Computed values

1. AuAg₂ (space group P-3m1, #164): r²SCAN bulk modulus K 120 GPa
2. yttrium tantalate (YTaO₄) (space group P-4m2, #115): r²SCAN lowest optical phonon frequency at Γ (imaginary shown as negative) -178.9 1/cm
3. NiSeTe (space group P2₁3, #198): GGA-PBEsol (remark: without LO-TO splitting) highest optical phonon frequency at Γ 204 1/cm
4. PbCdMg₂SeTe₃ (space group Pm, #6): EV93 hole eff. mass (directional harmonic avg.) 0.699 m_0
5. Mo₂W₂SeTe₇ (space group P3m1, #156), uniaxially strained by +1% along [1-100]: LDA (remark: doubtful: the gap is so narrow that the bands may be inverted) electron effective mass 0.76 m_0
6. NiCuBaF₆ (space group C2, #5): MGGAC maximum site-projected spin moment 1.792 Bohr magnetons
7. OsNa₂Cl₆ (space group R-3, #148), biaxial ε∥ = -1.5%, (0001) plane: revTPSS (remark: doubtful) calculated energy band gap 0.00 eV
8. silica (SiO₂) (space group P2₁, #4): non-SCC DFTB (tight binding) mean atomic volume 13.9 Å³ per atom; vs lab value: SiO2 (P3221): volume 12.56 Å³/atom (diffraction)
9. MgCo2In (space group P4/mmm): GGA-PBEsol θD^el 433.7 K
10. Bi₂FeF₈ (space group C2/m, #12): r2SCAN+rVV10 maximum site-projected spin moment 3.522 Bohr magnetons
11. tin monoxide (SnO) (space group Pmn2₁, #31), +4.5% shear deformation between [100] and [001]: PET-MAD-S 1.6+D3(BJ) (machine-learned potential) energy difference ΔE with respect to the unstrained lattice 3.470 meV per atom, shear stress σs 1.257 GPa
12. BiNa₃Se₄ (space group C2/m, #12), lattice fixed to that of Ag₃BiSe₄: HSE06 calculated energy band gap 0.00 eV